First-principles data

InGa3As4 in P-4m2, No. 115 by DFT-PBEsol → Hill-averaged shear modulus GH 36.79 GPa, E_Hill 92.47 GPa, C11 119.2 GPa, C12 25.70 GPa, C13 45.87 GPa, C33 97.09 GPa
NaCl-type GaN by DFT-PBEsol → Hill-averaged shear modulus GH 154.1 GPa, E_Hill 378.5 GPa, energy difference ΔE with respect to the wurtzite phase 437.1 meV per atom, Poisson's ratio (Voigt–Reuss–Hill average) 0.229, speed of sound (longitudinal, polycrystalline) 7.696 km/s; vs observed: GaN (P63mc): shear modulus = 118 GPa, Young's modulus = 308 GPa (single crystal), Poisson's ratio = 0.255 (isotropic average of measured elastic constants); GaN (wurtzite, P63mc): longitudinal speed of sound = 8 km/s
ZrSn3Se8 in R-3m, No. 166, at the lattice parameters of ZrSn3S8 by PET-OMAD-S (machine-learned potential) → Hill-averaged shear modulus GH 26.72 GPa, E_Hill 69.17 GPa, C11 102.4 GPa, C12 41.08 GPa, C13 32.71 GPa, C33 89.07 GPa
RhAuSn2 in P-3m1, No. 164 by PET-OMat-S (machine-learned potential) → Hill-averaged shear modulus GH 34.64 GPa, E_Hill 92.15 GPa, C11 118.1 GPa, C12 74.34 GPa, C13 57.89 GPa, C33 213.5 GPa
Ga2AlAs3 in I-4m2, No. 119, at the lattice parameters of In2AlAs3 by DFT-PBE → Hill-averaged shear modulus GH 32.31 GPa, E_Hill 70.73 GPa, C11 75.45 GPa, C12 0.39 GPa, C13 11.53 GPa, C33 63.89 GPa
HfNb3N4 in Pmm2, No. 25 by PET-MAD-S 1.6 (machine-learned potential) → Hill-averaged shear modulus GH 181.4 GPa, E_Hill 432.5 GPa
Mg3Hg3Se2Te4 in P3m1, No. 156 by PET-MAD-S 1.6 (machine-learned potential) → Hill-averaged shear modulus GH 13.60 GPa, E_Hill 36.76 GPa, C11 63.04 GPa, C12 32.06 GPa, C13 27.40 GPa, C33 70.55 GPa
Heusler ScNi2In by PET-OMat-S (machine-learned potential) → Hill-averaged shear modulus GH 47.94 GPa, E_Hill 127.1 GPa, C11 156.8 GPa, C12 103.8 GPa, C44 71.25 GPa, Poisson's ratio (Voigt–Reuss–Hill average) 0.326
Sr2RuSnO6 in Fm-3m, No. 225 by MACE-MPA-0 (machine-learned potential) → Hill-averaged shear modulus GH 69.91 GPa, E_Hill 180.7 GPa, C11 257.0 GPa, C12 88.78 GPa, C44 61.77 GPa, Poisson's ratio (Voigt–Reuss–Hill average) 0.292
Ge2BiSbTe5 in R3m, No. 160 by optB88-vdW → Hill-averaged shear modulus GH 14.06 GPa, E_Hill 36.32 GPa, C11 61.46 GPa, C12 21.44 GPa, C13 17.22 GPa, C33 36.72 GPa
In4Ga3ScN8 in Pm, No. 6 by GFN1-xTB (tight binding) → Hill-averaged shear modulus GH 30.18 GPa, E_Hill 81.17 GPa
Cs5RbI6 in P2/m by WC → Hill-averaged shear modulus GH 9.20 GPa, E_Hill 22.76 GPa
LaCr2BO6 in R32, No. 155 by MACE-MPA-0 (machine-learned potential) (remark: not the ground state) → Hill-averaged shear modulus GH 49.46 GPa, E_Hill 133.7 GPa, C11 263.2 GPa, C12 145.7 GPa, C13 82.70 GPa, C33 220.2 GPa
Nb2RuC in P6_3/mmc, No. 194 by PET-OMat-S (machine-learned potential) → Hill-averaged shear modulus GH 90.11 GPa, E_Hill 239.3 GPa, C11 379.6 GPa, C12 141.8 GPa, C13 159.0 GPa, C33 409.6 GPa
TaWCo6 in P-6m2, No. 187 by SevenNet-l3i5 (machine-learned potential) → Hill-averaged shear modulus GH 76.24 GPa, E_Hill 210.3 GPa, C11 402.7 GPa, C12 249.5 GPa, C13 212.4 GPa, C33 453.5 GPa
ScCu2AlO4 in P-3m1, No. 164 by DFT-PBEsol → Hill-averaged shear modulus GH 56.46 GPa, E_Hill 151.5 GPa, C11 230.8 GPa, C12 79.23 GPa, C13 108.1 GPa
Cu2GaScO4 in P-3m1 by DFT-PBEsol → Hill-averaged shear modulus GH 50.14 GPa, E_Hill 135.7 GPa, C11 215.6 GPa, C12 80.63 GPa, C13 108.9 GPa
layered LiRhO2 by DFT-PBE → Hill-averaged shear modulus GH 46.88 GPa, E_Hill 123.9 GPa, C11 239.9 GPa, C12 104.8 GPa, C13 61.85 GPa
In3PAs2 in Imm2, No. 44 by GFN1-xTB (tight binding) → Hill-averaged shear modulus GH 16.54 GPa, E_Hill 45.28 GPa, Poisson's ratio (Voigt–Reuss–Hill average) 0.369, theoretical Vickers hardness (Hv, empirical model) 2.497 GPa, speed of sound (longitudinal, polycrystalline) 3.881 km/s, polycrystalline transverse sound velocity 1.769 km/s
Pb3HfTi2O9 in Cm, No. 8 by MACE-MPA-0+D3(BJ) (machine-learned potential) → Hill-averaged shear modulus GH 30.10 GPa, E_Hill 82.00 GPa, Poisson's ratio (Voigt–Reuss–Hill average) 0.362, speed of sound (longitudinal, polycrystalline) 4.012 km/s, polycrystalline transverse sound velocity 1.865 km/s, Debye temperature from elastic constants 263.9 K
Ag4OI2 in I4/mmm, No. 139 by SevenNet-l3i5 (machine-learned potential) → Hill-averaged shear modulus GH 7.41 GPa, E_Hill 21.09 GPa, C11 73.29 GPa, C12 39.22 GPa, C13 40.43 GPa, C33 43.16 GPa
Al2PAs in P3m1, No. 156 by GFN1-xTB (tight binding) → Hill-averaged shear modulus GH 32.96 GPa, E_Hill 85.20 GPa, C11 116.7 GPa, C12 51.72 GPa, C13 35.46 GPa, C33 137.2 GPa
YCrO3 in R3c, No. 161 by SevenNet-0 (machine-learned potential) → Hill-averaged shear modulus GH 64.45 GPa, E_Hill 167.0 GPa, Poisson's ratio (Voigt–Reuss–Hill average) 0.295, speed of sound (longitudinal, polycrystalline) 6.404 km/s, polycrystalline transverse sound velocity 3.451 km/s, Debye temperature from elastic constants 506.8 K
In2AlP3 in I-4m2, No. 119 by DFT (LDA) → Hill-averaged shear modulus GH 37.68 GPa, E_Hill 96.83 GPa, C11 134.1 GPa, C12 34.24 GPa, C13 58.23 GPa
SrTe2 in Pa-3, No. 205 by PET-OMat-S+D3(BJ) (machine-learned potential) → Hill-averaged shear modulus GH 4.22 GPa, E_Hill 12.01 GPa, C11 34.36 GPa, C12 21.77 GPa, C44 3.21 GPa, Poisson's ratio (Voigt–Reuss–Hill average) 0.423
Mn2ZrTiO6 in R3, No. 146 by rigid-ion Morse (force field) → Hill-averaged shear modulus GH 66.46 GPa, E_Hill 172.0 GPa, C11 280.1 GPa, C12 116.4 GPa, C13 75.78 GPa, C33 192.0 GPa
BC8 C by DFT-r2SCAN → Hill-averaged shear modulus GH 535.2 GPa, E_Hill 1110 GPa, structural energy difference relative to the P63/mmc form 717.9 meV per atom, Poisson's ratio (Voigt–Reuss–Hill average) 0.037, theoretical Vickers hardness (Hv, empirical model) 80.82 GPa; vs observed: C (diamond, Fd-3m): shear modulus = 535.7 GPa (298 K, isotropic average), Poisson's ratio = 0.07 (CVD), Knoop hardness = 7000 kgf/mm² (298 K); C (phase not stated): Young's modulus = 965 GPa (carbon whisker, along fibre axis)
Fe3PdPtNi in P3m1, No. 156 by MACE-MPA-0 (machine-learned potential) → Hill-averaged shear modulus GH 49.69 GPa, E_Hill 137.0 GPa, C11 290.5 GPa, C12 156.6 GPa, C13 118.5 GPa, C33 316.9 GPa
TiMo in Pm-3m, No. 221 by EAM (force field) → Hill-averaged shear modulus GH 85.55 GPa, E_Hill 221.2 GPa, structural energy difference relative to the Cmmm form 61.55 meV per atom, Poisson's ratio (Voigt–Reuss–Hill average) 0.293, speed of sound (longitudinal, polycrystalline) 6.327 km/s, polycrystalline transverse sound velocity 3.425 km/s
Ge4C in C2/m, No. 12 by GFN1-xTB (tight binding) → Hill-averaged shear modulus GH 36.66 GPa, E_Hill 96.48 GPa
InTe in C2/m by DFT (LDA) → Hill-averaged shear modulus GH 18.44 GPa, E_Hill 47.71 GPa, Poisson's ratio (Voigt–Reuss–Hill average) 0.294
Fe in Im-3m, started as Fmmm by SevenNet-l3i5 (machine-learned potential) → Hill-averaged shear modulus GH 56.68 GPa, E_Hill 143.7 GPa, C11 134.7 GPa, C12 87.32 GPa, C44 100.2 GPa, total energy with respect to the body-centered cubic phase 0.01 meV per atom; vs observed: shear modulus = 82 GPa (α bcc), Young's modulus = 210 GPa (99% Fe), C11 = 242 GPa (bcc, extrapolated to 0 K), C12 = 134.7 GPa (α, single crystal), C44 = 116 GPa (α (ferrite), single crystal)